Within PBE, GaAlP2 (P3m1) is found to have a modulus of rigidity (Hill average) of 47.96 GPa, a Hill Young's modulus EH of 119.8 GPa, an elastic stiffness c11 of 150.1 GPa, an elastic stiffness c12 of 51.31 GPa and an elastic stiffness c13 of 35.57 GPa.

GeSnO2 (P4mm) was studied in LDA, where its calculated band gap Eg equals 0.41 eV.

In2VCS (P-6m2) was studied in HSEsol, where its magnetization M equals 0.21 Bohr magnetons per atom.

ZrSiC2 (P3m1) was studied in PBE (remark: doubtful), where its directionally averaged hole effective mass (harmonic mean) equals 1.184 m_0.

ilmenite-type MgSnO3 (R-3) (-1.5% biaxial strain in the (0001) plane, other dimensions held) was studied in WC, where its conduction-band effective mass equals 0.28 m_0.

Within HSE06, WVO4 (Cmmm) is found to have a magnetization M of 0.36 Bohr magnetons per atom.

Within vdW-DF, InGaPAs (R3m) is found to have a frequency of the lowest Γ-point optical mode (negative values denote imaginary frequencies) of 57.49 cm⁻¹.

Within PBEsol, SnGeSi14 (P-42m) is found to have an average volume per atom of 21.2 Å³ per atom.

vacancy-ordered double perovskite Cs2HfCl6 was studied in PET-OMat-S+D3(BJ) (machine-learned potential), where its polycrystalline longitudinal sound velocity equals 2.418 km s⁻¹, its transverse sound velocity vt of the polycrystalline aggregate equals 1.171 km s⁻¹ and its ΘD (elastic) equals 124.2 K.

Ti8CN7 (Cmmm) was studied in PET-OMat-S (machine-learned potential), where its modulus of rigidity (Hill average) equals 163.9 GPa, its Hill Young's modulus EH equals 410.0 GPa, its Poisson's ratio (Voigt–Reuss–Hill average) equals 0.251, its polycrystalline longitudinal sound velocity equals 9.661 km s⁻¹, its transverse sound velocity vt of the polycrystalline aggregate equals 5.573 km s⁻¹ and its ΘD (elastic) equals 863.9 K.

Within PBE, SiSbAsO7 (P6_3) (+1.6% (11-20) biaxial strain) is found to have a cell parameter a of 5.073 Å, a cell length c of 13.38 Å, a density ρ of 3.799 g/cm³, a mean nearest-neighbor separation of 1.766 Å, a shortest bond length from Si to its first coordination sphere of 1.782 Å and a longest Si–neighbour distance in the first coordination sphere of 1.840 Å.

A 2D sheet of VTe2 was studied in PBE, where its ionization potential (IP) equals 5.10 eV.

In experiments on unstrained Cs3AlF6 (Fm-3m), the volume is 20.26 Å³/atom (diffraction). cubic Cs3AlF6 (Fm-3m) (-1% axial strain in the [111] direction) was studied in RPBE, where its average volume per atom equals 22.2 Å³ per atom.

NaMgF3 (Pnma) (+3% axial strain in the [100] direction) was studied in PBE+D3, where its conduction-band effective mass equals 0.53 m_0.

Zr2N2O (P2_1/m) (+1.5% (001) biaxial strain) was studied in PET-MAD-S 1.6 (machine-learned potential), where its E(ε) − E(0) equals 7.274 meV/atom and its average of the two in-plane principal stresses (tension taken as positive) equals 5.973 GPa.

Within PBE, Mg2SnSiO6 (R3) (+2.4% axial strain in the [0001] direction) is found to have a calculated smallest valence-to-conduction band gap at the same k-point of 3.438 eV.

KCaPbNbO6 (F-43m) was studied in PBEsol (remark: doubtful), where its directionally averaged hole effective mass (harmonic mean) equals 1.421 m_0.

Within PBEsol, Mg3P2 (P-3m1) (+1% (0001) biaxial strain) is found to have an E(ε) − E(0) of 1.770 meV/atom and an average of the two in-plane principal stresses (tension taken as positive) of 1.458 GPa.

Experimentally, unstrained PdFe (CuAuI type, P4/mmm) has an ordered moment of 2.85 μB (for Fe). PdFe (Pm-3m) (on the lattice of CoFe) was studied in LDA, where its electronic DOS in a window of about ±0.2 eV centered on the Fermi energy equals 1.503 states/eV per atom, its average Fermi velocity equals 3.300 10⁵ m/s and its largest on-site spin moment equals 2.290 μB.

Within r2SCAN, Hg4TeSe2S (P-42m) (remark: without LO-TO splitting) is found to have a highest-frequency Γ mode without LO–TO splitting of 224 cm⁻¹.

Measurements on KNbO3 (Amm2) find a volume of 12.94 Å³/atom (diffraction). KNbO3 (Amm2) (started as Amm2) was studied in PBE, where its average volume per atom equals 13.4 Å³ per atom.

Within PBE, NbWCSi (P4/mmm) is found to have a formation energy per atom of 0.37 eV/atom.

Within WC, Sr2MgWO6 (P4/mbm) (remark: doubtful: it includes the strain energy of another functional's geometry) is found to have a total-energy difference E − E(ordered I4/m) of 182.2 meV/atom.

Al4HfZrC5 (R3m) (+2.4% (0001) biaxial strain) was studied in RPBE, where its electronic DOS in a window of about ±0.4 eV centered on the Fermi energy equals 0.154 states/eV per atom.

Within PBE+SOC, Nb3AlC2 (P6_3/mmc) is found to have an electronic DOS in a window of about ±0.4 eV centered on the Fermi energy of 0.290 states/eV per atom.

Within PBEsol, MnPd (C2/m) (at 6 GPa) is found to have a magnetization M of 0.00 Bohr magnetons per atom.

Measurements on unstrained PrTiO3 (phase not stated) find a saturation moment per atom of 0.1 μB (4.2 K, net moment of non-collinear magnetic structure, magnetization). PrTiO3 (R-3c) (+2% (0001) biaxial strain) was studied in PBE, where its magnetization M equals 0.52 Bohr magnetons per atom.

MgSiPAs (R3m) (+1.5% (0001) biaxial strain) was studied in AM05, where its electronic DOS in a window of about ±0.2 eV centered on the Fermi energy equals 0.354 states/eV per atom and its average Fermi velocity equals 3.135 10⁵ m/s.

OsPAs (Pmn21) was studied in r2SCAN (remark: doubtful: it includes the strain energy of another functional's geometry), where its formation energy per atom equals -0.44 eV/atom.

Within PBEsol, Pb2ZrTiO6 (P4mm) is found to have a formation energy per atom of -2.49 eV/atom.

Within PBE, Cd3MnAs2I2 (P3m1) (-1% axial strain in the [1-100] direction) is found to have a largest on-site spin moment of 4.855 μB.

Within SevenNet-l3i5 (machine-learned potential), In6AlN7 (C2/m) is found to have an average volume per atom of 12.5 Å³ per atom.